First-principles data

When the tetragonal Y5Ir4Ni (110) surface in P4/mmm, #123 (4.7 Å thick layer) is calculated with GAM (remark: doubtful), the electronic density of states near the Fermi level (within about 0.2 eV) is 0.572 states/eV per atom. We ran r2SCAN meta-GGA on cubic Fe3Sn in Pm-3m, #221 and found that its electronic density of states near the Fermi level (within about 0.2 eV) is 0.408 states/eV per atom, its average electron speed at the Fermi level is 5.558 10⁵ m/s, its spin polarization near the Fermi level is -15.43 % and its maximum spin magnetic moment on a single atom is 2.767 μB. In experiments on Fe3Sn (P63/mmc), the ordered moment is 2.2 μB (for Fe, saturation magnetisation). When cubic FeCoAl2 in Fm-3m, #225 is calculated with HISS, the electronic density of states near the Fermi level (within about 0.2 eV) is 0.250 states/eV per atom and the average electron speed at the Fermi level is 7.504 10⁵ m/s. We ran GGA-PBEsol on rhombohedral Ca4S3 in R-3m, #166 and found that its electronic density of states near the Fermi level (within about 0.2 eV) is 0.257 states/eV per atom.